Computed values

Crystal; Space group; Case; Theory; Volume [A^3/atom]; lab value
Ni2F5; Cmmm; -; r²SCAN+U; 12.8; -
YPaPoO6; Cmcm; -; DFT-r2SCAN; 13.1; -
ArBiCl3; R3m; -; r²SCAN+rVV10; 31.6; -
chalcopyrite AgGaS2; -; -; DFT-HSE06; 21.8; volume = 21.30 Å³/atom (diffraction)
AcBr3; Cmcm; -; r²SCAN+rVV10; 31.8; AcBr3 (P63/m): volume = 33.06 Å³/atom (diffraction)
KC2N3; P21/m; -; HSE06+D3; 13.1; KC2N3 (P21/c): volume = 15.18 Å³/atom (diffraction)
Ti5Te4; I4/m; -; DFT-r2SCAN; 21.7; volume = 21.65 Å³/atom (diffraction)
Pd2AsSe3; P21; -; r²SCAN+rVV10; 19.5; -
Cs6TlPb8; R-3; -; DFT-r2SCAN; 50.6; -
CuIn5Te8; P-42m; -; r²SCAN+rVV10; 34.1; -
Pd3CdPbS2; R-3m; -; DFT-r2SCAN; 19.8; -
Li3NbO4; P-1; -; r²SCAN+rVV10; 10.6; Li3NbO4 (C2/m): volume = 9.39 Å³/atom (20 K, diffraction)
Na3AlF6; R-3; no spin; DFT-r2SCAN; 11.8; Na3AlF6 (P21/c): volume = 11.75 Å³/atom (diffraction)
demicheleite-(Cl) (BiSCl); -; -; r²SCAN+rVV10; 25.1; volume = 25.79 Å³/atom (diffraction)
Hg3HfCl6; C2/m; -; HSE06+D3; 26.3; -
Ni2In3; P-3m1; -; DFT-r2SCAN; 17.6; volume = 17.65 Å³/atom (diffraction)
K2Au3Tl; P63/mmc; -; DFT-PBEsol; 24.2; -
K2SbO2(PO4); Cmcm; -; DFT-r2SCAN; 15.8; K2SbO2(PO4) (Pnma): volume = 15.32 Å³/atom (diffraction)
ScPtBe; Cmcm; -; DFT-r2SCAN; 15.4; -
α-cristobalite SiO2; P41212; -; DFT-r2SCAN; 14.3; volume = 14.11 Å³/atom (10 K, diffraction)
CaPb2Cl6; P-62m; -; r²SCAN+rVV10; 23.8; -
Li2SrGeS4; I-42m; -; DFT-r2SCAN; 21.0; volume = 20.73 Å³/atom (293 K, diffraction)
Bi2O2(TeO3); Aem2; -; DFT-r2SCAN; 16.8; volume = 16.48 Å³/atom (diffraction)
BrF5; Cmc21; -; r²SCAN+rVV10; 14.3; -